DFT results

1. rhombohedral ZnAlSbTe (space group R3m): r2SCAN elastic shear modulus 29 GPa, elastic modulus 73 GPa
2. triclinic Ti15VO24 (space group P1): r2SCAN elastic shear modulus 96 GPa, elastic modulus 254 GPa
3. tetragonal FeAl5 (space group I4/mcm): r2SCAN elastic shear modulus 54 GPa, elastic modulus 136 GPa
4. monoclinic CaAlF5 (space group P2_1/c): r2SCAN elastic shear modulus 36 GPa, elastic modulus 93 GPa
5. Fe2P-type Pd2Si: r2SCAN elastic shear modulus 54 GPa, elastic modulus 147 GPa
6. Mg2Ge3O8 (space group C2/m): r2SCAN elastic shear modulus 65 GPa, elastic modulus 171 GPa
7. triclinic Fe15O16 (space group P1): r2SCAN+U elastic shear modulus 54 GPa, elastic modulus 144 GPa
8. monoclinic Sn3WO6 (space group C2/c): r2SCAN+rVV10 elastic shear modulus 15 GPa, elastic modulus 38 GPa
9. rhombohedral Sr3Bi2Se6 (space group R-3m): r2SCAN+rVV10 elastic shear modulus 24 GPa, elastic modulus 60 GPa
10. tetragonal Be5Te3Se2 (space group I-4m2): r2SCAN+rVV10 elastic shear modulus 47 GPa, elastic modulus 115 GPa
11. tetragonal GaCrSbO6 (space group P4_2nm): r2SCAN+U elastic shear modulus 98 GPa, elastic modulus 257 GPa
12. Sm8Pd7PbSb16 (space group I-4m2): r2SCAN elastic shear modulus 30 GPa, elastic modulus 80 GPa
13. orthorhombic La5Bi4Se (space group Immm): r2SCAN+rVV10 elastic shear modulus 32 GPa, elastic modulus 81 GPa
14. Pr2Sn2O7 (space group Fd-3m): r2SCAN elastic shear modulus 92 GPa, elastic modulus 236 GPa
15. tetragonal PdCrTiO6 (space group P4_2nm): r2SCAN+U elastic shear modulus 88 GPa, elastic modulus 234 GPa
16. triclinic CaSi2O5 (space group P-1): r2SCAN elastic shear modulus 83 GPa, elastic modulus 208 GPa
17. Pt6Cu5In (space group C2/m): r2SCAN elastic shear modulus 65 GPa, elastic modulus 176 GPa
18. L21 Cu2MnAl: r2SCAN elastic shear modulus 54 GPa, elastic modulus 142 GPa; vs observed: shear modulus 50.9 GPa (300 K, Hill average of the elastic constants measured by Michelutti et al.), Young's modulus 132.2 GPa (300 K, Hill average of the elastic constants measured by Michelutti et al.)
19. monoclinic Ca4BiBr5 (space group C2/m): r2SCAN+rVV10 elastic shear modulus 13 GPa, elastic modulus 32 GPa
20. triclinic AuSn8W7O32 (space group P1): r2SCAN elastic shear modulus 41 GPa, elastic modulus 102 GPa
21. orthorhombic Ca7In3O2 (space group Cmmm): r2SCAN elastic shear modulus 36 GPa, elastic modulus 86 GPa
22. Ba3SbBO3 (space group P63/mmc): r2SCAN elastic shear modulus 28 GPa, elastic modulus 71 GPa
23. cubic Mn17Fe12 (space group I-43m): r2SCAN elastic shear modulus 63 GPa, elastic modulus 155 GPa
24. monoclinic PrAsO3 (space group P2_1/m): r2SCAN+rVV10 elastic shear modulus 57 GPa, elastic modulus 146 GPa
25. orthorhombic Ra3WN4 (space group Pbca): r2SCAN elastic shear modulus 19 GPa, elastic modulus 51 GPa
26. rhombohedral Nb2(PO4)3 (space group R-3c): r2SCAN+rVV10 elastic shear modulus 38 GPa, elastic modulus 97 GPa
27. Na3Fe3TiO8 (space group P2/m): r2SCAN+U elastic shear modulus 66 GPa, elastic modulus 165 GPa